Compound, Symmetry, System, measured, Functional, Remark, Result
ordered SnSe₀.₆Te₀.₄, C2/m, -, -, PBEsol, without LO-TO splitting, maximum zone-center phonon frequency (no LO-TO splitting) 130 cm-1
Hg₂Mg₂Ca, I4/mmm, -, -, r²SCAN+rVV10, -, electronic density of states near the Fermi level (within about 0.2 eV) 0.483 states/eV per atom
PtHfSi, Imm2, -, -, PET-OMAD-S (machine-learned potential), -, Debye temperature from elastic constants 330.1 K
NbB₂, Pmmn, -, NbB2 (P6/mmm): formation enthalpy = -60 kcal/mol (298 K), BEEF-vdW, -, formation energy from the elements -0.24 eV/atom
PtPd6Ag, Fm-3m, on the lattice of PtPd6Cu, -, PBEsol, -, electronic density of states near the Fermi level (within about 0.2 eV) 1.435 states/eV per atom
Al₃InAsSb₃, R3m, -, -, r2SCAN, -, average electron effective mass 0.16 m_0
Co₅W, P6̄2m, with the lattice vectors of CuCo₅, -, r2SCAN, without LO-TO splitting, maximum zone-center phonon frequency (no LO-TO splitting) 303 cm-1
BaAgBi, P-6m2, -, "BaAgBi (P63/mmc): volume = 32.17 Å³/atom (293 K, diffraction)", MS-PBEl, -, average volume per atom 34.1 Å³/atom
AlBP₂, P3m1, P = 1.5 GPa, -, r2SCAN, -, ΔV/V0 -1.327 %
SrTlBr₃, R3c, -, -, r2SCAN, -, volumetric mass density 4.504 g cm⁻³; ⟨dNN⟩ 3.093 Å; lattice parameter a 8.140 Å; c-axis lattice parameter 20.50 Å; average distance between Sr and its 6 nearest neighbours 3.046 Å
Hf2Ge, I4/mcm, -1% biaxial strain in the (001) plane, -, PBEsol, without LO-TO splitting, maximum zone-center phonon frequency (no LO-TO splitting) 260 cm-1
Mn₂CaP₂, P3̄m1, under uniaxial strain of +0.75% in the [0001] direction, -, PBEsol, -, average volume per atom 16.2 Å³/atom